Calculated properties

- TiVCo2As2 (P-4m2): MS0 mean atomic volume 14.1 A^3/atom
- BaMgB2O5 (C2), (100)-plane biaxial strain: +1%: HSE06 mean atomic volume 13.5 A^3/atom
- Te2Se (P6_3mc), pressurized to 1.5 GPa: CHGNet 0.3.0+D3(BJ) (machine-learned potential) mean atomic volume 26.3 A^3/atom
- MgTlSb (P4/nmm): LDA mean atomic volume 26.7 A^3/atom
- TiSnO4 (I-4m2), (001)-plane biaxial strain: +1.5%: mBEEF mean atomic volume 12.8 A^3/atom
- AlSiCN (P3m1): TM mean atomic volume 10.3 A^3/atom
- LiScPb2O6 (R3): r2SCAN+rVV10 mean atomic volume 12.4 A^3/atom
- MgCd2Zn5S8 (P3m1): PBEsol mean atomic volume 20.9 A^3/atom
- CdHg5S2Se4 (P1), (001)-plane biaxial strain: +1%: PBEsol mean atomic volume 27.8 A^3/atom
- La2O3 (Pnma): SevenNet-0+D3(BJ) (machine-learned potential) mean atomic volume 15.5 A^3/atom; vs measured: La2O3 (Ia-3): volume = 18.62 Å³/atom (diffraction)
- CdPt5As (P4/mmm): PET-OMat-S (machine-learned potential) mean atomic volume 16.8 A^3/atom
- ordered KGa0.5Al0.5O2 (P2/m): LDA mean atomic volume 11.2 A^3/atom